## Cd6SSe4Te (space group No. 156)
MACE-MPA-0 (machine-learned potential) results
elastic tensor component C44: 11.70 GPa
Poisson's ratio νH in the Hill approximation: 0.347
longitudinal wave speed cL in a polycrystal: 3.320 km/s
polycrystalline shear wave velocity: 1.608 km/s
Debye temperature from elastic wave velocities: 171.9 K

## CuPd2Zr (space group No. 139), -4.5% (110) biaxial strain
r2SCAN results
unit-cell parameter a: 3.991 angstrom
c: 7.482 angstrom
ρ: 10.29 g cm⁻³
mean distance to the closest neighbouring atom: 2.689 angstrom
shortest bond length from Zr to its first coordination sphere: 2.689 angstrom
longest Zr bond length in the first coordination shell: 2.949 angstrom

## Zn2SrF6 (space group No. 12)
SevenNet-0 (machine-learned potential) results
remark: without LO-TO splitting
highest optical phonon frequency at Γ: 441 cm⁻¹

## SnV2S4Se2 (space group No. 156)
HSE06 results
calculated band gap: 0.0 eV

## PtNbHfS6 (space group No. 156), -1.5% (0001) biaxial strain
vdW-DF-cx results
density of states within about 0.2 eV of the Fermi energy: 0.263 states/eV per atom

## SnBa6O8 (space group No. 225), using the Sr6SnO8 cell parameters
r2SCAN results
VRH shear modulus G: 45.83 GPa
Young's modulus E in the Hill approximation: 125.8 GPa
elastic tensor component C11: 281.1 GPa
elastic tensor component C12: 105.7 GPa
elastic tensor component C44: 28.76 GPa

## TiHfCSi (space group No. 6), +3% (100) biaxial strain
r2SCAN results
longest Ti bond length in the first coordination shell: 2.384 angstrom
strain perpendicular to the (100) plane: -1.538 %

## BiAgCa2Se4 (space group No. 10)
r2SCAN results
volume per atom: 26 Å3/atom

## ScInN2 (space group No. 26), using the InGaN2 cell parameters
PBEsol results
polycrystalline shear wave velocity: 2.290 km/s
Debye temperature from elastic wave velocities: 327.2 K

## Bi3Se4 (space group No. 166), -2% (0001) biaxial strain
rev-vdW-DF2 results
density of states within about 0.2 eV of the Fermi energy: 0.461 states/eV per atom
E_strain: 4.542 meV per atom
average of the two in-plane principal stresses (tension taken as positive): -1.119 GPa

## Al3BNP3 (space group No. 8)
mBEEF results
absorption edge at α = 10 μm⁻¹: 2.956 eV
589 nm reflectivity: 26.87 %
refractive index at 589 nm: 3.148
imaginary part of the refractive index at 589 nm: 0.106
refractive index at 193 nm: 2.219
imaginary part of the refractive index at 193 nm: 2.663

## ZrSn2S4Se2 (space group C2/m)
HSEsol results
calculated Eg (direct): 1.290 eV

## HgCdSeTe (space group No. 129)
PET-MAD-S 1.6 (machine-learned potential) results
minimum optical phonon frequency ω_min at the Γ point (imaginary modes negative): 24.92 cm⁻¹

## SnCl3Br (space group No. 31), external pressure of 0.5 GPa
r2SCAN+D3(BJ) results
directionally averaged hole effective mass (harmonic mean): 1.792 m_0

## W2S3 (space group P21/m)
GFN1-xTB (tight binding) results
calculated band gap: 0.0 eV

## Pb2NiCoCa (space group No. 131)
PBEsol results
volume per atom: 21 Å3/atom

## Tl2Ni3Se2 (space group No. 166)
PET-OMat-S (machine-learned potential) results
VRH shear modulus G: 23.79 GPa
Young's modulus E in the Hill approximation: 61.88 GPa
elastic tensor component C11: 91.36 GPa
elastic tensor component C12: 50.78 GPa
elastic tensor component C13: 34.77 GPa
elastic tensor component C33: 60.34 GPa

## Al2Ge2TeSe (space group P2/m), on the lattice of Al2Si2TeSe
SG4 results
calculated band gap: 0.7 eV

## AlPt2Mn (space group No. 65), +2% (010) biaxial strain
r2SCAN results
remark: not the ground state
average of the two in-plane principal stresses (tension taken as positive): 3.341 GPa

## VB (space group No. 62)
SevenNet-0 (machine-learned potential) results
volume per atom: 9 Å3/atom
expt.: VB (Cmcm): volume 9.43 Å³/atom (diffraction)

## cubic VSrO3, under +6.75% shear between [110] and [001]
vdW-DF2 results
net magnetic moment μ: 0.2 Bohr magnetons per atom

## Zn4RuLa (space group No. 216)
PBEsol results
density of states within about 0.2 eV of the Fermi energy: 0.625 states/eV per atom

## C10H12N2O8S2 (space group P-1), +2% biaxial strain in the (001) plane, other dimensions held
r2SCANh results
calculated band gap: 4.7 eV

## MnIrCoGe (space group F-43m)
r2SCAN results
density of states within about 0.2 eV of the Fermi energy: 0.254 states/eV per atom
mean Fermi velocity ⟨vF⟩: 6.217 10⁵ m/s
degree of spin polarisation around EF: 82.27 %
VRH shear modulus G: 78.62 GPa
Young's modulus E in the Hill approximation: 210.2 GPa
elastic tensor component C11: 277.6 GPa